Calculated properties

1. CoCu in P-6m2: PW91 energy of formation 0.15 eV per atom
2. Bi3Ba4KO in I4/mcm, #140, in the KBa4Sb3O lattice: revPBE+D3(BJ) theoretical band gap 0.85 eV
3. LiBiHf2O6 in P4/mmm: MACE-MPA-0 (machine-learned potential) volume 13.8 Å³ per atom
4. GeSi3O8 in C2, #5, +2% (001) biaxial strain: HSE06@PBE theoretical smallest direct gap 6.497 eV
5. V3Ag2S6Te in P-62m, #189, uniaxially strained by +1.2% along [1-100]: r2SCAN meta-GGA density of states within about 0.4 eV of the Fermi level 0.437 states/eV per atom, energy relative to the unstrained cell 0.983 meV/atom, uniaxial stress, positive in tension 1.622 GPa
6. Li2SrSnS4 in I-42m, +2.4% uniaxial strain along [100]: PBE+D3(BJ) volume 22.1 Å³ per atom [experimental value: unstrained Li2SrSnS4 (I-42m): volume = 21.94 Å³/atom (296 K, diffraction)]
7. SnGeSc4Se4Te4, nanosheet: DFT (PBEsol) (remark: doubtful) electron affinity 4.73 eV
8. CdSnO2 in P4mm, #99, in the SnZnO2 lattice: DFT-LDA (remark: without LO-TO splitting) top optical phonon 508 cm⁻¹